Simulation summary

crystal, space group, case, theory, remark, calculated band gap [eV], experimental value
rock-salt CaO, -, -, PBE0, -, 6.05, "band gap = 6.9 eV (direct, optical)"
perovskite TbScO3, -, on the r2SCAN structure, an optimally tuned hybrid, 4f levels left out, 7.09, "TbScO3 (Pnma): band gap = 5.61 eV (film, ellipsometry)"
zinc-blende InP, #216, -, B3LYP, -, 1.27, band gap = 1.34 eV (298 K)
AgTaO3, R3c, -, DFT-LDA, -, 1.65, -
rock-salt YbSe, #225, on the r2SCAN+rVV10 structure, HISS, -, 1.29, optical gap = 1.5 eV (optical absorption)
VOCl, Pmmn, -, HSEsol, -, 2.84, band gap = 2.1 eV
sillenite Bi12GeO20, -, on the r2SCAN structure, HISS, -, 4.15, optical gap = 3.0 eV (approximate absorption edge)
Sr2PbO4-type Cd2SnO4, -, on the r2SCAN structure, r²SCANh, -, 1.90, -